We ran r2SCAN on InAl3P3Bi in P3m1 and found that its a-axis lattice constant is 4.083 Å, its lattice constant c is 13.51 Å, its density is 4.237 g/cc, its nearest-neighbor distance averaged over all atoms is 2.447 Å, its shortest Bi nearest-neighbour distance is 2.626 Å and its longest Bi bond length in the first coordination shell is 2.723 Å. When monoclinic Y6C2NO3 in C2/m (at 6 GPa) is calculated with r2SCAN, the a-axis lattice constant is 5.966 Å, the b lattice parameter is 10.34 Å, the lattice constant c is 5.933 Å, the density is 5.969 g/cc, the nearest-neighbor distance averaged over all atoms is 2.417 Å and the shortest O nearest-neighbour distance is 2.451 Å. When cubic Ni2In in Fd-3m is calculated with r2SCAN, the a-axis lattice constant is 6.879 Å, the density is 9.475 g/cc and the nearest-neighbor distance averaged over all atoms is 2.572 Å. As measured, unstrained AgGaO2 (3-layer polytype, R-3m) has a = 2.989, c = 18.523 Å (powder XRD). When delafossite silver gallium oxide in R-3m (-3% uniaxial strain along [0001]) is calculated with r2SCAN, the a-axis lattice constant is 3.015 Å, the lattice constant c is 18.07 Å, the density is 7.339 g/cc, the nearest-neighbor distance averaged over all atoms is 2.005 Å, the shortest Ag nearest-neighbour distance is 2.047 Å and the longest Ag bond length in the first coordination shell is 2.047 Å. We ran r2SCAN on orthorhombic KNa2ZnH5 in Immm and found that its a-axis lattice constant is 3.650 Å, its b lattice parameter is 5.780 Å, its lattice constant c is 10.98 Å, its density is 2.229 g/cc, its nearest-neighbor distance averaged over all atoms is 2.072 Å and its shortest K nearest-neighbour distance is 2.782 Å. We ran r2SCAN on rhombohedral CsLaS2 in R3m and found that its a-axis lattice constant is 4.319 Å, its lattice constant c is 24.49 Å, its density is 4.230 g/cc, its nearest-neighbor distance averaged over all atoms is 3.075 Å and its average distance between La and its 6 nearest neighbours is 2.926 Å. When orthorhombic NbCo3 in Fmmm is calculated with r2SCAN, the a-axis lattice constant is 5.103 Å, the b lattice parameter is 5.104 Å, the lattice constant c is 7.473 Å, the density is 9.203 g/cc, the nearest-neighbor distance averaged over all atoms is 2.552 Å and the average distance between Co and its 12 nearest neighbours is 2.582 Å. As measured, unstrained Ge (4-layer polytype, P63/mmc) has a = 3.99, c = 13.107 Å (powder X-ray diffraction refinement). As measured, unstrained Ge (diamond cubic, Fd-3m) has a density of 5.323 g/cm³ (293 K). When 4H-Ge in P63/mmc (-1.6% uniaxial strain along [11-20]) is calculated with HSE06, the a-axis lattice constant is 4.008 Å, the lattice constant c is 13.19 Å, the density is 5.314 g/cc, the nearest-neighbor distance averaged over all atoms is 2.444 Å, the shortest Ge nearest-neighbour distance is 2.444 Å and the longest Ge bond length in the first coordination shell is 2.475 Å. We ran r2SCAN on RbLiZnF6 in P312 (-0.75% uniaxial strain along [0001]) and found that its a-axis lattice constant is 5.139 Å, its lattice constant c is 6.048 Å, its density is 3.263 g/cc, its nearest-neighbor distance averaged over all atoms is 1.994 Å, its shortest Zn nearest-neighbour distance is 1.885 Å and its longest Zn bond length in the first coordination shell is 1.885 Å. When Sr3SnO (Pm-3m) is measured, a = 5.12 Å (perovskite type, X-ray diffraction) and the density is 4.78 g/cm³ (perovskite type). When antiperovskite Sr3SnO in Pm-3m is calculated with r2SCAN, the a-axis lattice constant is 5.153 Å, the density is 4.826 g/cc, the nearest-neighbor distance averaged over all atoms is 2.790 Å and the average distance between Sn and its 12 nearest neighbours is 3.643 Å. We ran rVV10 on MoSn2S6 in R-3 and found that its a-axis lattice constant is 6.490 Å, its lattice constant c is 16.55 Å, its density is 4.337 g/cc and its nearest-neighbor distance averaged over all atoms is 2.492 Å. When trigonal TaMoSe2Te2 in P3m1 (-1.6% biaxial strain in the (0001) plane) is calculated with r²SCAN+rVV10, the a-axis lattice constant is 3.440 Å, the lattice constant c is 13.68 Å, the density is 8.177 g/cc, the nearest-neighbor distance averaged over all atoms is 2.618 Å, the shortest Mo nearest-neighbour distance is 2.546 Å and the longest Mo bond length in the first coordination shell is 2.713 Å.